{"compound": "OsO2", "space_group": "P42/mnm", "lab value": "formation enthalpy = -294.55 kJ/mol (298 K)", "method": "HSE06, corrected for spin-orbit coupling", "ΔEf [eV atom⁻¹]": -0.94}
{"compound": "η-AuSn₄", "space_group": "Ccce", "lab value": "AuSn4 (Aea2): volume = 24.84 Å³/atom (diffraction)", "method": "rev-vdW-DF2", "V/N [Å3/atom]": 25.8}
{"compound": "pyrite-type MnSe₂", "lab value": "volume = 22.02 Å³/atom (diffraction)", "method": "r2SCAN meta-GGA", "V/N [Å3/atom]": 21.9}
{"compound": "scheelite-type BaWO₄", "space_group": "I4₁/a", "method": "r2SCAN meta-GGA", "cohesive energy [eV atom⁻¹]": 6.42}